First-principles data

TiGeO4 (No. 65)
functional: PBE
remark: doubtful
static dielectric constant: 149.0

B-niobium(V) oxide (No. 15), uniaxial strain ∥ [010]: -0.8%
functional: PBEsol
longest distance from O to its first shell of neighbours: 2.198 Å
mean transverse strain: 0.222 %

CuPt-ordered Ga2PAs (R3m), +1.5% biaxial strain in the (11-20) plane, other dimensions held
functional: PET-OMat-S (machine-learned potential)
lowest optical phonon at the zone centre (negative if imaginary): 68.70 cm⁻¹

ErNi4B (P6/mmm)
functional: PBE
lattice constant a: 4.940 Å
lattice constant c: 6.934 Å
expt.: a = 4.961 Å (298 K)

Ta2Nb2AsP3 (C2), +2% uniaxial strain along [100], other dimensions held
functional: PBE
remark: doubtful
density of states within about 0.2 eV of the Fermi level: 0.109 states/eV per atom

carbon, freestanding sheet, +1% in-plane uniaxial strain perpendicular to the shortest lattice vector
functional: PBEsol
mean distance to the nearest neighbour: 1.424 Å
height between the outermost atoms: 0.000 Å
shortest distance from C to its first shell of neighbours: 1.424 Å
longest distance from C to its first shell of neighbours: 1.432 Å
transverse strain in the plane: -0.178 %

triiron tetraselenide (No. 12), FM state
functional: PBEsol
lattice constant a: 11.79 Å
lattice constant b: 3.431 Å
lattice constant c: 5.920 Å
density: 7.525 g/cm³
mean distance to the nearest neighbour: 2.345 Å
β of the conventional cell: 117.0 °
expt.: Fe3Se4 (C2/m): b = 3.54 Å (diffraction, on the paper's own axes); Fe3Se4 (monoclinic, pseudo NiAs type, C2/m): density = 6.52 g/cm³ (powder, 293 K, X-ray density from cell, neutron diffraction)

Zn2SiO4 (I-42d), +3.6% uniaxial strain along [001], other dimensions held
functional: PBE
electron effective mass: 0.32 electron masses

Fe2GeSi (No. 4), pressurized to 1.5 GPa
functional: PBE
volume: 11.8 Å³ per atom

AlGaZnO4 (R3m)
functional: HSE06
theoretical band gap: 3.77 eV

FeCoNi (No. 44), biaxially strained by +2% in the (001) plane
functional: MACE-MPA-0 (machine-learned potential)
energy relative to the unstrained cell: 8.745 meV/atom
mean in-plane stress, positive in tension: 6.055 GPa

Pb2ZrHfO6 (No. 107)
functional: PBEsol
density: 9.114 g/cm³
mean distance to the nearest neighbour: 2.130 Å
lattice constant a: 5.811 Å
lattice constant c: 8.419 Å
mean distance from the Hf site to its 6 nearest neighbours: 2.074 Å

willemite-II silicon nitride, uniaxial strain ∥ [001]: +2.4%
functional: PBE
volume: 9.8 Å³ per atom
expt.: unstrained Si3N4 (P63/m): volume = 10.40 Å³/atom (295 K, diffraction)

ZnMgFeH6 (No. 216)
functional: HSE06
theoretical smallest direct gap: 3.983 eV

SnCu3Hf4O12 (No. 204)
functional: MACE-MPA-0 (machine-learned potential)
shear modulus (Hill average): 87.45 GPa
Young's modulus (Hill average): 228.1 GPa
elastic constant C11: 349.7 GPa
elastic constant C12: 116.3 GPa
elastic constant C44: 72.00 GPa
Poisson's ratio (Hill average): 0.304

B3P2N (No. 36)
functional: PBEsol
lowest optical phonon at the zone centre (negative if imaginary): 201.2 cm⁻¹

Fe2PtPdNi8 (No. 10), biaxially strained by +2% in the (001) plane
functional: EAM (force field)
volume: 11.8 Å³ per atom

In3GaAsSb3 (Pmm2)
functional: PET-OMAD-S (machine-learned potential)
formation energy: -0.10 eV per atom

CaCd2Sb2 (No. 164)
functional: PET-OMAD-S (machine-learned potential)
lowest optical phonon at the zone centre (negative if imaginary): 44.16 cm⁻¹

AuCdVF6 (P-31c)
functional: PBE+U
lattice constant a: 5.770 Å
lattice constant c: 9.362 Å

MgZn2Se3 (No. 156)
functional: MACE-MPA-0 (machine-learned potential)
elastic constant C44: 18.59 GPa
Poisson's ratio (Hill average): 0.315
longitudinal speed of sound in a polycrystal: 4.336 km/s
transverse speed of sound in a polycrystal: 2.253 km/s
elastic Debye temperature: 257.1 K

Fe6PtNi (No. 123), biaxially strained by -1% in the (001) plane
functional: EAM (force field)
remark: doubtful: it relaxed to a cell whose proportions differ from the given one's by over 8%
energy relative to the unstrained cell: 1.390 meV/atom
mean in-plane stress, positive in tension: -1.906 GPa

Hf3CN2 (No. 12), C2/m ordering, 44% unlike pairs
functional: r2SCAN
density of states within about 0.4 eV of the Fermi level: 0.234 states/eV per atom

AgSn (No. 194)
functional: WC
volume: 22.5 Å³ per atom

Ag3Zn3Sn2 (No. 6), biaxially strained by +1% in the (010) plane
functional: r2SCAN
lattice constant a: 5.737 Å
lattice constant b: 4.262 Å
lattice constant c: 6.230 Å
density: 8.255 g/cm³
mean distance to the nearest neighbour: 2.742 Å

barium iron tantalate (No. 123), +1.5% [001]/[110] shear strain
functional: LDA
magnetic moment: 0.32 μB per atom

CdHgZnTe3 (Imm2)
functional: r2SCAN
theoretical smallest direct gap: 0.639 eV

LiBiSbCl (R3m), at 1 GPa
functional: PBE
lattice constant a: 4.105 Å
lattice constant c: 26.36 Å
density: 4.832 g/cm³
mean distance to the nearest neighbour: 2.655 Å
mean distance from the Li site to its 4 nearest neighbours: 2.558 Å

CuIn5O8 (No. 216)
functional: MACE-MPA-0 (machine-learned potential)
shear modulus (Hill average): 42.82 GPa
Young's modulus (Hill average): 113.7 GPa
elastic constant C11: 153.1 GPa
elastic constant C12: 88.80 GPa
elastic constant C44: 51.86 GPa
Poisson's ratio (Hill average): 0.328

GaAlAs2 (Cm), +1.6% biaxial strain in the (100) plane
functional: HSE06@PBE
theoretical smallest direct gap: 1.435 eV

Hf2Zr2TiN5 (No. 166), biaxially strained by +1% in the (0001) plane
functional: SevenNet-l3i5 (machine-learned potential)
energy relative to the unstrained cell: 2.964 meV/atom
mean in-plane stress, positive in tension: 4.079 GPa

calcite-type scandium borate, pressurized to 1.5 GPa
functional: PET-OMat-S (machine-learned potential)
volume: 10.2 Å³ per atom
expt.: ScBO3 (R-3c) at ambient pressure: volume = 9.93 Å³/atom (diffraction)